Calculated properties

At the DFT (PBEsol) level, the Ti-Ag compound Ti2Ag (I4/mmm) (in the Zr2Ag lattice) shows a bulk resistivity × MFP, c direction of 14.07 10⁻¹⁶ Ω m².

At the DFT (PBEsol) level, Al (Fm-3m) (+2% uniaxial strain along [001]) shows a volume of 16.3 Å^3/atom. In the lab, unstrained Al (Fm-3m) shows a volume of 16.41 Å³/atom (diffraction).

At the DFT (PBEsol) level, stishovite (SiO2) (P42/mnm) (at 8 GPa) shows an elastic stiffness coefficient c13 of 207.7 GPa, an elastic stiffness coefficient c33 of 759.4 GPa, an elastic stiffness coefficient c44 of 255.5 GPa, a Poisson's ratio ν_H in the Hill approximation of 0.228, a longitudinal acoustic velocity (polycrystalline average) of 12.00 km s⁻¹ and a polycrystalline shear wave velocity of 7.121 km s⁻¹. Experiment gives SiO2 (P42/mnm) at ambient pressure a C33 of 762 GPa (single crystal, Brillouin scattering) and a Poisson's ratio of 0.217 (single crystal, Hill average of measured single-crystal constants). Experiment gives SiO2 (stishovite (rutile structure), P42/mnm) at ambient pressure a C13 of 203 GPa (298 K) and a C44 of 252 GPa (298 K). Experiment gives SiO2 (stishovite, P42/mnm) at ambient pressure a longitudinal speed of sound of 11.9 km/s and a transverse speed of sound of 7.16 km/s (300 K).

According to PBEsol on HSE06 bands + SOC, periclase (MgO) (ε_biax = -2.4% in the (111) plane) has an orientation-averaged electron mobility at 300 K of 330.1 cm²/(V s), a mean μ_e in the strained plane at 300 K of 324.4 cm²/(V s) and a cross-plane electron mobility (normal to the strained plane, 300 K) of 341.6 cm²/(V s). In experiments on unstrained MgO (rocksalt, Fm-3m), the electron mobility is 10 cm²/(V s) (300 K, Hall mobility).